Simulation summary

[DFT-LDA] tetragonal MgPt4PdSb in P4/mmm, No. 123: formation energy = -0.5 eV/atom
[LDA (VWN)] CsCl-type rhodium aluminide: density of states within about 0.2 eV of the Fermi level = 0.309 states/eV per atom, mean Fermi velocity = 5.261 10⁵ m/s
[r²SCAN] trigonal GeSi7 in P3m1, No. 156: volume = 20 Å³/atom
[GGA-PBEsol] LiSiNO in R3m: elastic constant C33 = 181.1 GPa, elastic constant C44 = 36.09 GPa, Poisson's ratio (Hill average) = 0.255, longitudinal speed of sound in a polycrystal = 8.824 km/s, transverse speed of sound in a polycrystal = 5.058 km/s, elastic Debye temperature = 789.3 K
[GGA-PBEsol] hexagonal ScAgGa in P-6m2, No. 187: elastic constant C13 = 57.73 GPa, elastic constant C33 = 124.3 GPa, elastic constant C44 = 45.03 GPa, Drude plasma energy (mean over directions) = 5.200 eV, Drude plasma energy (in the basal plane) = 4.142 eV, Drude plasma energy (along c) = 6.841 eV
[PET-MAD-S 1.6 (machine-learned potential)] Sc2As in P4/nmm (remark: without LO-TO splitting): highest zone-center phonon frequency = 302 cm-1
[HISS] iridium, +1.6% strain applied along the [110] axis: calculated band gap = 0.0 eV; vs lab value: unstrained Ir (Fm-3m): band gap 0 eV (a metal, no gap)
[PET-OMat-S (machine-learned potential)] tetragonal HfTa3Cr8 in P-4m2, No. 115: elastic constant C44 = 93.18 GPa, Poisson's ratio (Hill average) = 0.338, longitudinal speed of sound in a polycrystal = 5.562 km/s, transverse speed of sound in a polycrystal = 2.752 km/s, elastic Debye temperature = 380.8 K
[SG4] Ba2MgO3 in P-3m1: hole mass (harmonic mean over directions) = 1.017 m_e
[r²SCAN] cubic Pd2P in Fm-3m, No. 225: bulk modulus = 169 GPa
[AM05] orthorhombic Co2PtNiAlSi in I212121, No. 24: density of states within about 0.4 eV of the Fermi level = 1.014 states/eV per atom
[RPA@r²SCAN] TeO3 in P6322: energy relative to the R-3c structure = 58.01 meV/atom
[HISS] triclinic BaBO3 in P1, No. 1, pressurized to 4.5 GPa: calculated band gap = 5.7 eV
[HSE] hexagonal Ti4CuC2Sb in P-6m2, No. 187: calculated band gap = 0.0 eV
[PET-MAD-S 1.6 (machine-learned potential)] tetragonal silicon(IV) oxide in I-42d, No. 122: mean lattice thermal conductivity at 300 K = 15.24 W/(m K), lattice thermal conductivity across the c axis at 300 K = 16.21 W/(m K), lattice thermal conductivity along the c axis at 300 K = 13.30 W/(m K), mean lattice thermal conductivity at 300 K with a single isotope of each element = 15.27 W/(m K); vs lab value: SiO2 (amorphous, fused silica): thermal conductivity 1.4 W/(m K) (bulk); SiO2 (α-quartz, P3121): thermal conductivity 7.5 W/(m K) (in the basal plane, 250 K), thermal conductivity 12 W/(m K) (along c, 273 K)
[r²SCAN] monoclinic Ca3TaO4 in P2/c, No. 13: volume = 13 Å³/atom
[GGA-PBEsol] NiW3B4 in Cm, +3.6% shear strain between [100] and [010] (remark: without LO-TO splitting): highest zone-center phonon frequency = 780 cm-1
[GGA-PBEsol] tetragonal CsRb3S2 in P-4m2, No. 115: volume = 39 Å³/atom
[HSE] orthorhombic TaIrZn in Imm2, No. 44: volume = 15 Å³/atom
[DFT-LDA] trigonal Pb2GeSi5 in P3m1, No. 156: volume = 25 Å³/atom
[r²SCAN] trigonal CsTiO6I in P312, No. 149: volume = 18 Å³/atom
[PET-OMat-S (machine-learned potential)] orthorhombic TiTaNi2Al4 in Pmm2, No. 25: bulk modulus = 127 GPa
[HSE] ZnHgS2 in Pmn21, +1.5% biaxial strain in the (001) plane: calculated smallest direct gap = 1.510 eV
[vdW-DF-cx] cubic BaSrCaFeO6 in F-43m, No. 216: density of states within about 0.2 eV of the Fermi level = 0.379 states/eV per atom, spin polarisation near the Fermi level = -91.37 %, largest spin moment on one atom = 2.242 μB
[PET-MAD-S 1.6+D3(BJ) (machine-learned potential)] monoclinic Be2Br3I in Cm, No. 8: bulk modulus = 10 GPa
[DFT-LDA] B33 HfNi in Cmcm, No. 63: density of states within about 0.2 eV of the Fermi level = 0.621 states/eV per atom, mean Fermi velocity = 3.357 10⁵ m/s
[SevenNet-l3i5 (machine-learned potential)] Rb2Cs2ThO4 in C2/m: lowest optical phonon at the zone centre (negative if imaginary) = 48.00 cm⁻¹
[SG4] rhombohedral KNa2Au3Sb2 in R-3m, No. 166: volume = 25 Å³/atom
[HSE] zinc-blende CdTe in F-43m, +0.5% uniaxial strain along [111]: calculated smallest direct gap = 1.510 eV; vs lab value: unstrained CdTe (cubic, F-43m): band gap 1.44 eV (direct)
[DFT-LDA] L12 ZrAl3 in Pm-3m, at 3 GPa (remark: without LO-TO splitting): highest zone-center phonon frequency = 347 cm-1
[PET-OMAD-S (machine-learned potential)] HfZr2TiO8 in Cmmm: shear modulus (Hill average) = 73.66 GPa, Young's modulus (Hill average) = 197.8 GPa, Poisson's ratio (Hill average) = 0.342, longitudinal speed of sound in a polycrystal = 7.048 km/s, transverse speed of sound in a polycrystal = 3.451 km/s, elastic Debye temperature = 503.9 K
[r²SCAN] cubic W3Ge in Pm-3n, No. 223: volume = 15 Å³/atom